{"compound": "VNi2Co2Si3", "space_group": "Pm", "method": "PBE", "volumetric mass density [g/cm3]": 6.564, "⟨dNN⟩ [angstrom]": 2.294, "unit cell dimension a [angstrom]": 4.897, "b [angstrom]": 3.874, "unit-cell edge length c [angstrom]": 4.952, "interaxial angle β in the conventional cell [deg]": 94.03}
{"compound": "SnCoCu2S4", "space_group": "Fmm2", "system": "biaxial ε∥ = +2%, (001) plane", "method": "PBEsol", "first-shell Cu bond distance (max.) [angstrom]": 2.276, "out-of-plane strain ε⊥ for the (001) orientation [%]": -2.719}
{"compound": "ordered AlSb0.5As0.5", "space_group": "P-4m2", "method": "LDA", "elastic modulus C13 [GPa]": 49.08, "elastic modulus C33 [GPa]": 92.92, "elastic modulus C44 [GPa]": 43.16}
{"compound": "chalcopyrite GaAgS2", "method": "MACE-MPA-0 (machine-learned potential)", "GH [GPa]": 18.83, "polycrystalline Young's modulus (Hill) [GPa]": 50.88, "elastic modulus C11 [GPa]": 72.75, "elastic modulus C12 [GPa]": 52.75, "elastic modulus C13 [GPa]": 49.29, "elastic modulus C33 [GPa]": 66.54, "observed": "shear modulus = 19 GPa, Young's modulus = 52 GPa, C11 = 86.5 GPa (chalcopyrite), C12 = 56 GPa (average of published measurements), C13 = 59.2 GPa (tetragonal, single crystal, 298 K), C33 = 75.8 GPa (tetragonal, single crystal, 298 K)"}
{"compound": "LiH", "space_group": "Fm-3m", "method": "PBEsol", "cell volume per atom [A^3/atom]": 8, "observed": "volume = 8.45 Å³/atom (diffraction)"}
{"compound": "cubic TiSrO3", "space_group": "Pm-3m", "system": "biaxial ε∥ = -1%, (111) plane", "method": "PBEsol", "remark": "without LO-TO splitting", "highest Γ-point phonon frequency [cm^-1]": 558, "observed": "unstrained TiSrO3 (cubic perovskite, Pm-3m): highest zone-centre phonon = 546 cm⁻¹ (earlier experimental reports)"}
{"compound": "PdCo2Fe3", "space_group": "P4/mmm", "method": "PBE", "volumetric mass density [g/cm3]": 8.757, "⟨dNN⟩ [angstrom]": 2.499, "unit cell dimension a [angstrom]": 2.772, "unit-cell edge length c [angstrom]": 9.669, "mean distance between the palladium site and the 14 closest atoms [angstrom]": 2.813}
{"compound": "SnCd2S2Te", "space_group": "Imm2", "method": "PBEsol", "calculated band gap [eV]": 0.0}
{"compound": "WTiO5", "space_group": "Amm2", "system": "+2.4% biaxial strain parallel to (001), zero out-of-plane strain", "method": "PBE", "remark": "doubtful", "electronic density of states near the Fermi level (within about 0.2 eV) [states/eV per atom]": 0.077}
{"compound": "NbTaNa2O6", "space_group": "R3", "method": "TPSS", "electron effective mass [m₀]": 0.62}
{"compound": "Ge3Sb4", "space_group": "P31c", "method": "HSE03", "calculated band gap [eV]": 0.0}
{"compound": "Mn2Cu2OF6", "space_group": "Fd-3m", "method": "PBE+U", "magnetic moment per atom [μ_B/atom]": 1.0}
{"compound": "Mg3Pb2S4Se", "space_group": "Imm2", "method": "PBEsol", "calculated minimum vertical band gap [eV]": 1.254}
{"compound": "CdZnSe2", "space_group": "R3m", "system": "-1% biaxial strain in the (0001) plane", "method": "PET-OMAD-S+D3(BJ) (machine-learned potential)", "remark": "without LO-TO splitting", "highest Γ-point phonon frequency [cm^-1]": 224}
{"compound": "GaInSe3", "space_group": "R-3c", "method": "PW91", "remark": "doubtful: it includes the strain energy of another functional's geometry", "E_form [eV atom⁻¹]": -0.3}
{"compound": "ordered Sc0.5Ga0.5N", "space_group": "P3m1", "method": "PBE", "ε(0)": 13}